DFT results

compound	space group	system	theory	remark	result	experiment
tetragonal AuZn2Ag intermetallic	P4/mmm, tetragonal	-	PBEsol	-	a 3.133 angstrom; lattice parameter c 6.218 angstrom; crystal density 11.85 g/cm3; average nearest-neighbour interatomic distance 2.702 angstrom	-
monoclinic Ti6C5S	C2/m, monoclinic	under 6 GPa	r2SCAN	-	a 5.412 angstrom; b 9.356 angstrom; lattice parameter c 5.390 angstrom; crystal density 4.903 g/cm3; average nearest-neighbour interatomic distance 2.114 angstrom; min. Ti–1NN distance 2.062 angstrom	-
tetragonal Co5Ir intermetallic	P4/mmm, tetragonal	-	r2SCAN	-	a 2.588 angstrom; lattice parameter c 10.39 angstrom; crystal density 11.62 g/cm3; average nearest-neighbour interatomic distance 2.489 angstrom	-
trigonal Ca2H3Br	P-3m1, trigonal	+0.8% [0001] uniaxial strain	HSE06	-	a 3.902 angstrom; lattice parameter c 6.935 angstrom; crystal density 2.961 g/cm3; average nearest-neighbour interatomic distance 2.447 angstrom; min. H–1NN distance 2.266 angstrom; first-shell H bond distance (max.) 2.590 angstrom	unstrained Ca2H3Br (P-3m1): a = 3.914, c = 6.97 Å (cell quoted from ICSD entry 420928)
hexagonal UPtSn intermetallic	P-62m, hexagonal	+1.5% [1-100] uniaxial strain	PBEsol	-	a 7.386 angstrom; lattice parameter c 4.093 angstrom; crystal density 14.31 g/cm3; average nearest-neighbour interatomic distance 2.852 angstrom; mean ε_trans -0.547 %	-
orthorhombic Cr3B4 (chromium boride)	Immm, orthorhombic	-	r2SCAN	-	a 2.901 angstrom; b 2.927 angstrom; lattice parameter c 12.98 angstrom; crystal density 6.003 g/cm3; average nearest-neighbour interatomic distance 1.919 angstrom; min. Cr–1NN distance 2.124 angstrom	a = 2.949, b = 2.992 Å (powder, X-ray diffraction, on the paper's own axes), density = 5.76 g/cm³ (orthorhombic)
tetragonal Hf4NiP (hafnium nickel phosphide)	P4/mcc, tetragonal	-	r2SCAN	-	a 6.372 angstrom; lattice parameter c 5.260 angstrom; crystal density 12.50 g/cm3; average nearest-neighbour interatomic distance 2.684 angstrom	-
Ni2AsI	R3m	at 1 GPa	r²SCAN+rVV10	-	a 3.677 angstrom; lattice parameter c 20.06 angstrom; crystal density 6.769 g/cm3; average nearest-neighbour interatomic distance 2.354 angstrom; min. As–1NN distance 2.306 angstrom; first-shell As bond distance (max.) 2.307 angstrom	-
monoclinic Al2PtNiCo3Ti3	Cm, monoclinic	-3.6% [010] uniaxial strain	r2SCAN	-	a 13.04 angstrom; b 4.043 angstrom; lattice parameter c 5.232 angstrom; crystal density 7.943 g/cm3; average nearest-neighbour interatomic distance 2.497 angstrom; min. Pt–1NN distance 2.564 angstrom	-
orthorhombic Y4S3O4	Amm2, orthorhombic	under 3 GPa	HSE06	-	a 8.064 angstrom; b 3.736 angstrom; lattice parameter c 11.91 angstrom; crystal density 4.773 g/cm3; average nearest-neighbour interatomic distance 2.248 angstrom; min. Y–1NN distance 2.173 angstrom	-
TiCo2NiSi5	P3m1	+0.8% uniaxial strain along [11-20]	r2SCAN	-	a 3.817 angstrom; lattice parameter c 9.382 angstrom; crystal density 5.093 g/cm3; average nearest-neighbour interatomic distance 2.309 angstrom; min. Ni–1NN distance 2.322 angstrom; first-shell Ni bond distance (max.) 2.491 angstrom	-
orthorhombic MnFePtNi intermetallic	Pmmm, orthorhombic	under biaxial strain of -0.75% in the (001) plane	PBEsol	-	a 3.612 angstrom; b 3.634 angstrom; lattice parameter c 3.707 angstrom; crystal density 12.44 g/cm3; average nearest-neighbour interatomic distance 2.562 angstrom; min. Pt–1NN distance 2.562 angstrom	-
RaSrCaFeO6	F-43m	-	r2SCAN	-	a 8.202 angstrom; crystal density 6.086 g/cm3; average nearest-neighbour interatomic distance 2.096 angstrom	-
orthorhombic MnFePtCo intermetallic	Imm2, orthorhombic	-1.2% [100] uniaxial strain	PBEsol	-	a 3.541 angstrom; b 3.650 angstrom; lattice parameter c 7.311 angstrom; crystal density 12.82 g/cm3; average nearest-neighbour interatomic distance 2.522 angstrom; min. Co–1NN distance 2.507 angstrom	-
orthorhombic PdSn4 intermetallic	Ccce, orthorhombic	under biaxial strain of +1% in the (001) plane	r2SCAN	-	a 6.548 angstrom; b 11.78 angstrom; lattice parameter c 6.298 angstrom; crystal density 7.946 g/cm3; average nearest-neighbour interatomic distance 2.812 angstrom; min. Sn–1NN distance 2.812 angstrom	PdSn4 (Ccce): a = 6.442, b = 11.445, c = 6.389 Å (diffraction, on the paper's own axes)
orthorhombic MnNi5Ga6 intermetallic	Immm, orthorhombic	under biaxial strain of -1% in the (001) plane	PBEsol	not the ground state	a 3.960 angstrom; b 5.875 angstrom; lattice parameter c 12.22 angstrom; crystal density 8.954 g/cm3; average nearest-neighbour interatomic distance 2.460 angstrom; min. Ga–1NN distance 2.445 angstrom	-
triclinic CrGe2F6	P-1, triclinic	-	rev-vdW-DF2	-	a 4.938 angstrom; b 4.980 angstrom; lattice parameter c 6.269 angstrom; crystal density 3.563 g/cm3; average nearest-neighbour interatomic distance 1.910 angstrom	-
monoclinic C3H3BrN2O3	P2_1/m, monoclinic	-	HSE06+D3	-	a 6.839 angstrom; lattice parameter c 7.035 angstrom; crystal density 2.201 g/cm3; average nearest-neighbour interatomic distance 1.270 angstrom; ∠(a, c) of the conventional cell 106.7 degrees	-
monoclinic ordered Ta0.5Nb0.5Pd3	P2_1/m, monoclinic	under 2 GPa	r2SCAN	-	a 4.852 angstrom; b 4.558 angstrom; lattice parameter c 10.98 angstrom; crystal density 12.48 g/cm3; average nearest-neighbour interatomic distance 2.741 angstrom; min. Ta–1NN distance 2.736 angstrom	-
monoclinic ordered La2Ru2Al0.5Ga0.5	C2, monoclinic	-	PBEsol	-	a 10.08 angstrom; b 5.615 angstrom; lattice parameter c 7.919 angstrom; crystal density 8.276 g/cm3; average nearest-neighbour interatomic distance 2.650 angstrom; ∠(a, c) of the conventional cell 108.9 degrees	-
monoclinic C18H8N4O2	P2_1/c, monoclinic	under 1 GPa	r²SCAN+D3(BJ)	-	a 3.637 angstrom; b 8.949 angstrom; lattice parameter c 18.11 angstrom; crystal density 1.774 g/cm3; average nearest-neighbour interatomic distance 1.190 angstrom; min. H–1NN distance 1.080 angstrom	C18H8N4O2 (P21/c): a = 3.893 Å (single crystal, 296 K, single-crystal X-ray diffraction, on the paper's own axes)
BaPuO3	Pm-3m	-	PBEsol	-	a 4.349 angstrom; crystal density 8.670 g/cm3; average nearest-neighbour interatomic distance 2.354 angstrom	a = 4.384 Å (cubic perovskite, X-ray powder diffraction), density = 8.52 g/cm³ (cubic)
tetragonal NbPd intermetallic	P4/nmm, tetragonal	-	r2SCAN	-	a 3.311 angstrom; lattice parameter c 6.038 angstrom; crystal density 10.00 g/cm3; average nearest-neighbour interatomic distance 2.704 angstrom	-
orthorhombic CdCu2SiS4	Pmn2_1, orthorhombic	under biaxial strain of +1.5% in the (010) plane	HSE06	-	a 7.756 angstrom; b 6.415 angstrom; lattice parameter c 6.361 angstrom; crystal density 4.154 g/cm3; average nearest-neighbour interatomic distance 2.243 angstrom; min. S–1NN distance 2.137 angstrom	CdCu2SiS4 (Pmn21): a = 7.6, b = 6.48, c = 6.25 Å (diffraction, on the paper's own axes); unstrained CdCu2SiS4 (orthorhombic, Pmn21): density = 4.27 g/cm³ (X-ray density)
rhombohedral CrWO3 (chromium tungsten oxide)	R-3c, rhombohedral	-	r2SCAN	-	a 5.250 angstrom; lattice parameter c 14.17 angstrom; crystal density 8.361 g/cm3; average nearest-neighbour interatomic distance 2.013 angstrom	-
HgZn4Te5	R3m	-	r2SCAN	-	a 4.382 angstrom; lattice parameter c 53.90 angstrom; crystal density 6.115 g/cm3; average nearest-neighbour interatomic distance 2.662 angstrom; min. Te–1NN distance 2.638 angstrom; first-shell Te bond distance (max.) 2.806 angstrom	-
rhombohedral FeCoPt5 intermetallic	R3m, rhombohedral	+0.5% [0001] uniaxial strain	PBEsol	-	a 2.710 angstrom; lattice parameter c 46.59 angstrom; crystal density 18.32 g/cm3; average nearest-neighbour interatomic distance 2.617 angstrom; min. Co–1NN distance 2.580 angstrom; first-shell Co bond distance (max.) 2.710 angstrom	-
trigonal Al4N2AsSb	P3m1, trigonal	under 15 GPa	PBEsol	-	a 3.024 angstrom; lattice parameter c 14.14 angstrom; crystal density 4.934 g/cm3; average nearest-neighbour interatomic distance 2.102 angstrom; min. N–1NN distance 1.832 angstrom; first-shell N bond distance (max.) 1.895 angstrom	-
orthorhombic AgCuAu2Sn2 intermetallic	Immm, orthorhombic	+2% [100] uniaxial strain	r2SCAN	-	a 4.114 angstrom; b 4.186 angstrom; lattice parameter c 13.46 angstrom; crystal density 11.50 g/cm3; average nearest-neighbour interatomic distance 2.749 angstrom; min. Cu–1NN distance 2.763 angstrom	-
monoclinic Ge6Se5Te	C2/m, monoclinic	under biaxial strain of -3% in the (010) plane	r2SCAN	-	a 12.90 angstrom; b 4.079 angstrom; lattice parameter c 11.20 angstrom; crystal density 5.942 g/cm3; average nearest-neighbour interatomic distance 2.680 angstrom	-
rhombohedral In7PAs4Sb2	R3m, rhombohedral	-	r2SCAN	-	a 4.390 angstrom; lattice parameter c 75.39 angstrom; crystal density 5.455 g/cm3; average nearest-neighbour interatomic distance 2.661 angstrom; min. In–1NN distance 2.567 angstrom; first-shell In bond distance (max.) 2.837 angstrom	-
triclinic C8H6N2O2S4	P-1, triclinic	under 1 GPa	HSE06+D3	-	a 4.690 angstrom; b 5.422 angstrom; lattice parameter c 10.46 angstrom; crystal density 1.851 g/cm3; average nearest-neighbour interatomic distance 1.291 angstrom; min. S–1NN distance 1.627 angstrom	C8H6N2O2S4 (P-1): a = 4.733, b = 5.627, c = 10.879 Å (single crystal, 298 K, single-crystal X-ray diffraction, on the paper's own axes)